Simulation summary

Ru2Ni (P-3m1), +0.8% biaxial strain in the (0001) plane by MS2 => calculated E<sub>g</sub> 0.00 eV
Mo3 Ta2 (I4/mmm, tetragonal), constrained to the W<sub>2</sub>Mo<sub>3</sub> lattice by HSE06 hybrid DFT => calculated E<sub>g</sub> 0.00 eV
chalcopyrite MgSiP<sub>2</sub> by GLLB-SC => calculated E<sub>g</sub> 2.47 eV; vs measured: band gap 2.34 eV (chalcopyrite, UV-vis-NIR transmittance)
Zr2CuP (Amm2) by GAM => calculated E<sub>g</sub> 0.00 eV
Pb3Ga3Ge2SbO14 (P321) by rVV10 => calculated E<sub>g</sub> 2.52 eV
Mg1 Pd5 Te1 (P4/mmm, tetragonal) by M06-SX => calculated E<sub>g</sub> 0.00 eV
In1 Ru2 Ta1 (Fm-3m, cubic) by HSE06 hybrid DFT (remark: doubtful) => calculated E<sub>g</sub> 0.41 eV
Al1 O1 Sc3 (P6<sub>3</sub>/mmc, hexagonal) by HSE12 => calculated E<sub>g</sub> 0.00 eV
Ag1 Ba2 Ca1 Sr1 (P4/mmm, tetragonal) by HISS+SOC => calculated E<sub>g</sub> 0.00 eV
Ba2 Br5 (Ibam, orthorhombic), (001) biaxial strain, ε<sub>∥</sub> = -2.25%, ε<sub>⊥</sub> = 0 by rev-vdW-DF2 => calculated E<sub>g</sub> 0.00 eV
Cs4RbCuO2Te (P4/mmm) by DD-r2SCANH+SOC => calculated E<sub>g</sub> 3.12 eV
Ag2 Cd1 O4 Pb1 (I-42m, tetragonal) by HSE06 hybrid DFT => calculated E<sub>g</sub> 0.00 eV
Mg2 O1 S1 (Pmmn, orthorhombic), (001) biaxial strain, ε<sub>∥</sub> = +1.6%, ε<sub>⊥</sub> = 0 by DFT (PBEsol) => calculated E<sub>g</sub> 2.94 eV
Sc4AlN5 (Immm) by r2SCAN meta-GGA => calculated E<sub>g</sub> 0.62 eV
Bi1 O5 V1 (C2/c, monoclinic), (001) plane strained biaxially by +0.75% by DFT (PBEsol) => calculated E<sub>g</sub> 0.92 eV
Ca4 Hg1 O5 (I4/m, tetragonal), constrained to the Cd<sub>4</sub>HgO<sub>5</sub> lattice by HSE06 hybrid DFT => calculated E<sub>g</sub> 2.49 eV
Li3 P1 S4 (I-43m, cubic) by SOGGA11-X => calculated E<sub>g</sub> 4.95 eV
fluorite-type MgF<sub>2</sub> by HSE06 hybrid DFT => calculated E<sub>g</sub> 8.69 eV; vs measured: MgF2 (P42/mnm): optical gap 11.8 eV (single crystal)
delafossite PdCoO<sub>2</sub>, uniaxial strain ∥ [0001]: +1.5% by LDA (VWN) => calculated E<sub>g</sub> 0.00 eV; vs measured: unstrained PdCoO2 (R-3m): band gap 0 eV (a metal, no gap)
Al1 Sc1 Zr1 (P4/nmm, tetragonal) by HSE06 hybrid DFT => calculated E<sub>g</sub> 0.00 eV
Ag1 Cl1 Cs2 (Cmcm, orthorhombic) by SCAN+rVV10 => calculated E<sub>g</sub> 0.00 eV
Hf1 O2 (P4<sub>2</sub>/nmc, tetragonal) by r2SCAN meta-GGA => calculated E<sub>g</sub> 5.26 eV; vs measured: Hf1 O2 (phase not stated): band gap 5.8 eV (approximate value)
Cd1 O3 Zr1 (Pnma, orthorhombic), constrained to the CaZrO<sub>3</sub> lattice by evGW@r2SCAN => calculated E<sub>g</sub> 4.01 eV
Cu1 Si2 Zr1 (P4/nmm, tetragonal) by r2SCAN+rVV10 => calculated E<sub>g</sub> 0.00 eV
In4Al2PSb5 (P3m1), -3% biaxial strain in the (0001) plane by r2SCANh => calculated E<sub>g</sub> 0.15 eV
Au1 Pd4 Sn1 (C2/m, monoclinic), uniaxial strain ∥ [001]: -0.75% by HSE06 hybrid DFT => calculated E<sub>g</sub> 0.00 eV
Sr3Al2O6 (I4/mmm) by HSE06 hybrid DFT => calculated E<sub>g</sub> 3.64 eV; vs measured: Sr3Al2O6 (Pa-3): band gap 6.3 eV
Au2ZnSiSe2S2 (C2), on the lattice of Ag2ZnSiSe2S2 by DSH => calculated E<sub>g</sub> 1.97 eV
Ag1 Ga1 Hg2 Se4 (I-42m, tetragonal) by WC => calculated E<sub>g</sub> 0.00 eV
S4 Se1 Sn1 (P2/m, monoclinic) by HSE06 hybrid DFT => calculated E<sub>g</sub> 1.58 eV
La3 S6 Sc1 (P3m1, trigonal) by HSE06 hybrid DFT => calculated E<sub>g</sub> 2.81 eV
Cs5 F2 H3 (C2/m, monoclinic), (001) plane strained biaxially by +2.4% by PBE0-1/3 => calculated E<sub>g</sub> 5.18 eV